Calculated properties

| Formula | Symmetry | Case | Functional | Remark | Result | experiment |
|---|---|---|---|---|---|---|
| Cd2P2Sr | - | thin (0001)-oriented layer, around 15 Å in thickness, indices relative to the ordered structure's axes, outermost Cd exchanged for Pb | HSE06@PBE | - | theoretical band gap 0.83 eV | - |
| I2Li4PbSe2 | #123 | - | r²SCAN+D3(BJ) | - | theoretical width of the largest electronic gap close to EF 1.171 eV; theoretical E_gap (HOMO-LUMO) 1.171 eV | - |
| CsKTeCl6 | F-43m | - | GGA-PBE | - | CBM effective mass 0.69 mₑ | - |
| CdZnSe2 | Pmc21 | (010) surface, 14.4 Å film | PBEsol+U | - | theoretical smallest valence-to-conduction band gap at the same k-point 1.344 eV | bulk CdZnSe2 (alloy, F-43m): band gap = 2.1 eV (experimental value quoted from Adachi's 2009 compilation) |
| CdZnSSe | R3m | (11-20) surface, 10.0 Å film | MACE-MPA-0 (machine-learned potential) | - | E_surf 0.20 J/m² | - |
| O10Ta3V | #81 | Vac(Ta)[0] (6-fold site), 28-atom cell, μi = μi(pure element) | GGA-PBEsol | - | E_f 18.11 eV | - |
| Al5PAs4 | R3m | Cd substituting for Al (site 1 of 5), 1 in 15 | GGA-PBEsol | - | substitutional energy 1.58 eV | - |
| ordered In0.2Ga0.8As | #160 | - | r²SCAN | - | CBM effective mass 0.04 mₑ | - |
| MgSb2Si | #33 | (010) surface plane, d_slab = 9.0 Å | GGA-PBE | - | CBM depth below vacuum 4.09 eV | - |
| ordered Sc0.5Al0.25In0.25N | #10 | - | LDA | - | CBM effective mass 0.40 mₑ | - |
| ZrGe | Fm-3m | (001) surface, 5.4 Å film | GGA-PBEsol | - | E_surf 1.14 J/m² | - |
| hexagonal close-packed Ru | - | (10-10) surface plane, d_slab = 9.3 Å | GGA-PBEsol | - | vacuum work function 4.86 eV | work function = 4.6 eV (single crystal, (10-10) face, recommended from several methods) |
| TaTe4Ti | #164 | V(Te)[0] (next to 3 Ta), 24-atom cell, μi = μi(pure element) | PBE+D3(BJ) | - | E_f 2.85 eV | - |
| ordered In0.5Al0.5N | #156 | (11-20) surface plane, d_slab = 8.3 Å | HSE06@PBE | - | E_vac − E_VBM 6.12 eV | - |
| MoO10VW2 | #8 | - | GGA-PBEsol | - | electronic DOS in a window of about ±0.4 eV centered on the Fermi energy 0.328 states/eV per atom; spin polarization near EF 20.49 %; maximum atom-resolved spin moment 0.606 Bohr magnetons; ΔE_mix vs. Amm2 MoWO5 and Amm2 VWO5 -15.14 meV per atom | - |
| Ir4ScSr | #216 | Ir(Sc)[0], 24-atom cell, μi = μi(pure element) | GGA-PBE | doubtful: it includes the strain energy of another functional's geometry | E_f 4.40 eV | - |
| ordered Ge0.5SiSn0.5C | #44 | (100) surface plane, d_slab = 7.8 Å | GGA-PBEsol | - | mean distance to the closest neighbouring atom 2.012 Å; film thickness (nucleus to nucleus) 6.730 Å; minimum interatomic distance 1.779 Å | - |
| InN3SiZn | #9 | - | r²SCAN | - | V/N 11.8 Å3/atom | - |
| SnGeO4 | P2 | - | r²SCAN | - | ω_max(Γ) of the simulation cell 893.3 cm^-1 | - |
| ε-InSe | P-6m2 | sheet, 3 layers | LDA | - | E_vac − E_VBM 5.69 eV | - |
| S2W | #194 | two-dimensional structure, 1-layer | rVV10 | - | CBM effective mass 0.32 mₑ | - |
| Hf3O8Sn | #71 | (001) surface plane, d_slab = 3.4 Å | GGA-PBE | - | vacuum work function 5.90 eV | - |
| Al9Sr5 | #166 | V(Sr)[0] (18-fold site), supercell of 28 atoms, under strontium-rich conditions | GGA-PBE | - | E_f 1.84 eV | - |
| Ge2InNbO8 | #119 | - | SevenNet-l3i5+D3(BJ) (machine-learned potential) | - | V/N 11.7 Å3/atom | - |